MACE-MPA-0 (machine-learned potential) predicts that Co3Rh3Pt2 [Pmm2] has a lowest optical-branch frequency at the BZ center (negative for an imaginary mode) of 92.09 1/cm.
r²SCAN predicts that MnRu<sub>2</sub>Li [R-3m, #166] (at 9 gigapascals) has a density of states N(E) averaged over approximately E<sub>F</sub> ± 0.4 eV of 0.900 states/eV per atom and a max. atomic spin moment m<sub>s</sub> of 2.172 μB.
DD-RSH-CAM gives Ag3SO4F [P-43m] (-1.2% biaxial strain in the (001) plane) a computed smallest direct gap of 5.730 eV.
HSE06+D3 predicts that HgCl2 [Pnma] (+4.5% biaxial strain in the (100) plane) (remark: doubtful: two programs disagree under rev-vdW-DF2) has a cell volume per atom of 31.4 Å³/atom. Experiment gives unstrained HgCl2 (Pnma) a volume of 27.37 Å³/atom (diffraction).
r²SCAN gives Cu<sub>2</sub>In<sub>2</sub>Te<sub>3</sub>S [C2, #5] (uniaxially strained by +2.4% along [001]) a strain energy per atom of 1.950 meV atom⁻¹ and a uniaxial tensile stress (negative in compression) of 0.999 GPa.
HSE06 gives KCo<sub>2</sub>Se<sub>2</sub> [I4/mmm, #139] a density of states N(E) averaged over approximately E<sub>F</sub> ± 0.2 eV of 0.232 states/eV per atom, a spin polarization P close to the Fermi level of -8.20 % and a max. atomic spin moment m<sub>s</sub> of 2.147 μB. As measured, KCo2Se2 (I4/mmm) has an ordered moment of 0.72 μB (single crystal, for Co, SQUID-VSM magnetisation).
r²SCAN predicts that Ag<sub>2</sub>AlInS<sub>2</sub>Te<sub>2</sub> [C2, #5] (remark: doubtful) has a harmonic mean of the directional hole effective masses of 0.315 m₀.
HSE06 predicts that Hf2Cu2GaSiAs2 [P-4m2] has a computed band-gap energy of 0.00 eV.